Benchmark for Cd4SiSe6 (Cc)

Density
- calculated, r²SCAN+rVV10: 5.52 g/cm³
- calculated, hybrid DFT (HSE06): 5.33 g/cm³
- calculated, r²SCANh: 5.41 g/cm³
- measured: 5.571 g/cm³ (α, monoclinic, X-ray density, X-ray diffraction)
- measured: 5.58 g/cm³ (α, monoclinic, X-ray density, X-ray diffraction)
- measured: 5.5591 g/cm³ (α, monoclinic, X-ray density, X-ray diffraction)
- measured: 5.56 g/cm³ (α, monoclinic, experimental density)

Volume
- calculated, r²SCAN+rVV10: 26.02 Å³/atom
- calculated, r²SCANh: 26.56 Å³/atom
- calculated, hybrid DFT (HSE06): 26.97 Å³/atom
- measured: 25.83 Å³/atom (diffraction)

Band gap
- calculated, r²SCAN+rVV10: 1.31 eV
- calculated, G0W0 with spin-orbit coupling: 2.05 eV
- calculated, QSGW: 2.53 eV
- calculated, DD-r²SCANH with spin-orbit coupling: 2.12 eV
- calculated, r²SCANh: 1.89 eV
- calculated, hybrid DFT (HSE06): 1.79 eV
- measured: 1.74 eV (single crystal, direct, photocurrent quantum yield spectra)
- measured: 1.95 eV (monoclinic)